{"compound": "sodium peroxide", "space_group": "Cmce, no. 64", "observed": "Na2O2 (P-62m): highest zone-centre phonon = 793 cm⁻¹ (powder, Raman spectroscopy)", "method": "r2SCAN+rVV10", "remark": "without LO-TO splitting", "highest zone-center phonon [cm-1]": 863}
{"compound": "Tl₂I₃Br", "space_group": "P4/nmm, no. 129", "method": "r2SCAN+rVV10", "remark": "without LO-TO splitting", "highest zone-center phonon [cm-1]": 171}